According to AM05, Sc$_2$HfO$_2$ in Immm has an electronic DOS in a window of about ±0.2 eV centered on the Fermi energy of 0.575 states/eV per atom.
According to r2SCAN+rVV10+SOC, LaLuCo$_2$Si$_2$ in Imma has an electronic DOS in a window of about ±0.4 eV centered on the Fermi energy of 0.471 states/eV per atom.
According to HISS, CaCu$_2$SiS$_4$ in I$\bar{4}$2m has a calculated minimum direct energy gap of 3.651 eV.
At the hybrid DFT (HSE06) level, MAX-phase V$_2$CGe (shear strain of +1.12% between the [1$\bar{1}$00] and [11$\bar{2}$0] directions) shows a calculated band gap E$_g$ of 0.00 eV. Experimentally, unstrained V2CGe (MAX phase, P63/mmc) has a band gap of 0 eV (a metal, no gap).
At the DFT-PBEsol level, SrZnGaN in P4/nmm shows a lowest optical phonon frequency at Γ (imaginary shown as negative) of 77.60 1/cm, a phonon-limited in-plane resistivity ρ$_{ab}$ at 300 K of 10.56 μΩ-cm, a phonon contribution to the c-axis resistivity at 300 K of 67.70 μΩ-cm, a λ$_e$-ph of 0.390 and an electron mean free path λ (300 K) of 10.88 nm.
At the DFT (r2SCAN) level, ZrTiVN3 in Imm2 shows an electronic DOS in a window of about ±0.2 eV centered on the Fermi energy of 0.543 states/eV per atom, an orientationally averaged unscreened plasma frequency of 5.280 eV and a ⟨ρλ⟩ (orientational average) of 8.145 10⁻¹⁶ Ω m².
At the DFT (r2SCAN) level, B1 magnesium oxide (under uniaxial strain of +1.6% in the [110] direction, other dimensions fixed) shows a mean nearest-neighbour distance of 2.102 Å, a minimum first-shell distance around O of 2.102 Å and a longest O bond length in the first coordination shell of 2.119 Å.
According to hybrid DFT (HSE06), BaSrSnGe in Amm2 has a lowest optical phonon frequency at Γ (imaginary shown as negative) of 65.56 1/cm.
At the SevenNet-l3i5 (machine-learned potential) level, Ba$_3$Au$_2$Zn$_2$As$_4$ in P$\bar{3}$m1 (ε_[1$\bar{1}$00] = +1.5%, uniaxial) shows a lowest optical phonon frequency at Γ (imaginary shown as negative) of 27.99 1/cm.
At the DFT-PBEsol level, In$_2$Ga$_3$Al$_2$P$_7$ in R3m shows a lowest optical phonon frequency at Γ (imaginary shown as negative) of 38.19 1/cm.
At the DFT (r2SCAN) level, VCl$_3$ (vanadium(III) chloride) in R$\bar{3}$c shows an electronic DOS in a window of about ±0.4 eV centered on the Fermi energy of 0.330 states/eV per atom, an electron spin polarization in an energy window around E$_F$ of 100 % and a largest local spin magnetic moment μ$_{spin}$ of 1.873 μB.
At the DFT (r2SCAN) level, KSbF$_6$ (potassium hexafluoroantimonate) in R$\bar{3}$ (remark: doubtful: two programs disagree under PBEsol) shows a low-frequency dielectric constant of 5.6.
At the BEEF-vdW level, Y$_4$NS$_3$ in I4/mmm shows an electronic DOS in a window of about ±0.2 eV centered on the Fermi energy of 0.376 states/eV per atom.
At the OFR2 level, β-molybdenum monoboride in Cmcm shows a V/N of 10.3 A^3/atom. Measurements on MoB (I41/amd) find a volume of 10.23 Å³/atom (diffraction).
According to hybrid DFT (HSE06), Zn$_2$GeO$_4$ (zinc germanate) in I$\bar{4}$2d (at 9 GPa) has a calculated minimum direct energy gap of 4.088 eV. Measurements on Zn2GeO4 (R-3) at ambient pressure find a band gap of 4.68 eV.
According to DFT-PBEsol, Nb$_3$Mo$_3$N$_4$ in P4mm has a lattice parameter along the a axis of 3.024 Å, a cell parameter along the c axis of 12.47 Å, a crystal density of 9.064 g/cm³ and a mean nearest-neighbour distance of 2.148 Å.
According to vdW-DF-C09, TiCuIn in P6$_3$/mmc has an electronic DOS in a window of about ±0.2 eV centered on the Fermi energy of 0.888 states/eV per atom.
At the DFT (r2SCAN) level, B2 MnRh (biaxially strained by +1.6% in the (110) plane) shows an electronic DOS in a window of about ±0.2 eV centered on the Fermi energy of 0.876 states/eV per atom, an average Fermi velocity of 3.903 10⁵ m/s, an electron spin polarization in an energy window around E$_F$ of 62.89 %, a largest local spin magnetic moment μ$_{spin}$ of 3.806 μB, an E$_{strain}$ of 7.291 meV atom⁻¹ and an average in-plane normal stress (+ tensile, − compressive) of 4.785 GPa. Measurements on unstrained MnRh (tetragonal CuAu (L1_0) type, P4/mmm) find an ordered moment of 2.3 μB (for Mn, 77 K, neutron diffraction).
According to AM05, ordered Sn$_{0.5}$Si$_{0.5}$O$_2$ in P222$_1$ has a V/N of 18.2 A^3/atom.
According to DFT-PBEsol, ordered Mg$_{0.375}$Zn$_{0.625}$O in P3m1 has a ΔE$_f$ of -1.92 eV atom⁻¹.
At the SCAN+rVV10 level, HfZrTiTe$_6$ in R3 shows an electronic DOS in a window of about ±0.4 eV centered on the Fermi energy of 0.387 states/eV per atom.
At the DFT-PBEsol level, ordered In$_{0.5}$Al$_{0.5}$Te in I4/mcm (remark: without LO-TO splitting) shows a highest Γ-point phonon frequency of 330 1/cm.
At the DFT-PBEsol level, ZrGeO$_4$ (zirconium germanate) in Cmmm (biaxially strained by +0.75% in the (001) plane) shows an E$_{strain}$ of 1.221 meV atom⁻¹ and an average in-plane normal stress (+ tensile, − compressive) of 2.692 GPa.
At the DFT (LDA) level, ordered GeTe$_{0.5}$Se$_{1.5}$ in P$\bar{3}$m1 shows a V/N of 21.9 A^3/atom.
At the LDA+SOC level, TaNb$_2$Mo$_3$ in P4/mmm (fixed TaW$_2$Mo$_3$ cell) shows an electronic DOS in a window of about ±0.2 eV centered on the Fermi energy of 0.556 states/eV per atom.
At the r2SCAN+SOC level, Sc$_2$HfTe$_4$ in Cmmm shows a V/N of 28.1 A^3/atom.
According to r2SCAN+D3(BJ), HfSn2S4Se2 in P-3m1 has a ΔE$_f$ of -0.96 eV atom⁻¹.
At the PBEsol0 level, ordered Mg$_{0.75}$Zn$_{0.25}$O in P3m1 (ε_[0001] = +1%, uniaxial) shows a calculated minimum direct energy gap of 4.425 eV.
According to DFT (r2SCAN), Ba2LuSbO6 in R-3m (on the lattice of Ba2LuBiO6) has a calculated minimum direct energy gap of 3.746 eV.
According to DFT (r2SCAN), CaLaZn$_3$In in P3m1 (remark: without LO-TO splitting) has a highest Γ-point phonon frequency of 190 1/cm.
At the r2SCAN0 level, PbTa$_2$O$_6$ (lead metatantalate) in P4/mmm (under uniaxial strain of +2.25% in the [001] direction, other dimensions fixed) shows a calculated band gap E$_g$ of 4.21 eV.
At the hybrid DFT (HSE06) level, In$_2$Al$_2$NP$_3$ in Pmm2 (ε_[010] = -1.5%, uniaxial) shows a longest P bond length in the first coordination shell of 2.516 Å and an avg. transverse strain ε$_T$ of 0.408 %.